Computed values

- ZnPt$_{2}$Co [P4mm], cell parameters taken from CoNi$_{2}$Zn: BLYP magnetic moment per atom 0.36 Bohr magnetons per atom
- InPd$_{5}$Zr$_{4}$ [P4/mmm], uniaxial strain ε = -1% along [110]: r2SCAN+D3(BJ) D(E) averaged from about 0.2 eV below to about 0.2 eV above E$_{F}$ 0.920 states/eV per atom
- AlWN3 [Pmc21]: hybrid DFT (HSE06) theoretical energy gap 2.04 eV
- Sn$_{4}$Pt [Ccce]: hybrid DFT (HSE06) theoretical energy gap 0.00 eV; vs observed: band gap = 0 eV (orthorhombic Sn4Pt type, metallic, no gap)